Calculated properties

compound  symmetry  system  experimental value  method  remark  result
Fe2CoNi  #63  (001) surface plane, 6.2 Å thick  -  DFT-LDA  -  density of states within about 0.2 eV of the Fermi level 1.029 states/eV per atom; spin polarisation near the Fermi level -63.06 %; largest spin moment on one atom 2.816 μB
Cu2OSe  #115  neutral native selenium interstitial (Se_i), 32 atoms per supercell  -  DFT (PBE)  -  density of states within about 0.4 eV of the Fermi level 0.434 states/eV per atom
GaAl4BAs6  Cm  -  -  DFT (PBE)  doubtful: the gap is so narrow that the bands may be inverted  hole mass (harmonic mean over directions) 0.151 m_e
copper (Cu)  #225  (110) surface plane, 5.0 Å thick  work function 4.48 eV (single crystal, (110) face, photoelectric yield)  DFT (PBE)  -  work function 4.11 eV
ZrNbCN  #156  -  -  PET-OMAD-S (machine-learned potential)  -  shear modulus (Hill average) 144.4 GPa; Young's modulus (Hill average) 363.6 GPa; elastic constant C11 459.3 GPa; elastic constant C12 158.6 GPa; elastic constant C13 128.5 GPa; elastic constant C33 509.6 GPa
Mn2NiAg  P4/mmm  (110) surface, 8.1 Å film  -  PW91  doubtful  density of states within about 0.2 eV of the Fermi level 0.450 states/eV per atom; spin polarisation near the Fermi level -35.73 %
BYNO (Ba2YNbO6)  -  film, in (110) orientation,, thickness ~9 Å, Se replacing the outermost O atoms  -  r2SCAN meta-GGA  -  calculated band gap 0.00 eV
C3Si5  #160  (11-20) surface plane, 4.8 Å thick  -  non-SCC DFTB (tight binding)  -  surface energy 1.52 J/m2
LaTaO4  P2/c  (010) surface, 17.0 Å film  -  vdW-DF-cx  -  ionization energy 6.83 eV
ordered In0.6Ga0.4P0.6Sb0.3As0.1  #6  -  -  rSCAN  doubtful: it includes the strain energy of another functional's geometry  energy of mixing from In3Ga2P3As2 and In3Ga2P3Sb2 in the Cm structure -2.790 meV/atom
GeSi2  #8  neutral germanium-on-silicon antisite defect (Ge_Si) (site 2 of 8), 24-site supercell, μ_Si at the Si-rich limit  -  r2SCAN meta-GGA  -  formation energy -0.03 eV
antiperovskite Sc3InN  Pm-3m  -  -  DFT-LDA  -  density of states within about 0.4 eV of the Fermi level 0.456 states/eV per atom
Mg2Bi3SbO12  Cmm2  -  -  DFT (PBEsol)  -  transverse speed of sound in a polycrystal 3.062 km/s; elastic Debye temperature 438.9 K
ordered Sc0.25In0.25Al0.25Ga0.25N  #10  -  -  r2SCAN meta-GGA  doubtful: it includes the strain energy of another functional's geometry  formation energy -0.83 eV/atom
RbYF4  #166  -  -  DFT (PBEsol)  -  calculated widest gap near the Fermi level 7.051 eV; calculated gap between filled and empty levels 7.051 eV
RbLuOS  #160  (11-20) surface plane, 7.4 Å thick  -  PBE+D3(BJ)  doubtful: it includes the strain energy of another functional's geometry  surface energy 0.52 J/m2